DFT results

compound & symmetry & case & functional & remark & result & experiment \\
\hline
RbInAsH & P63mc & - & vdW-DF3-opt1 & without LO-TO splitting & maximum zone-center phonon frequency (no LO-TO splitting) 1464 cm^-1 & - \\
orthorhombic Ga2SeTe2 & No. 44 & [100] axis strained uniaxially by +0.75% & WC & - & computed band gap 0.96 eV & unstrained Ga2SeTe2 (defect zincblende with ordered vacancy planes, F-43m): band gap = 1.22 eV (optical transmission and reflectance) \\
CoNi3 & P4/nmm & - & MS0 & doubtful: it includes the strain energy of another functional's geometry & formation energy from the elements -0.04 eV/atom & - \\
hexagonal ScIn3C3 & No. 194 & - & HSE12s & - & average volume per atom 15.2 A^3/atom & - \\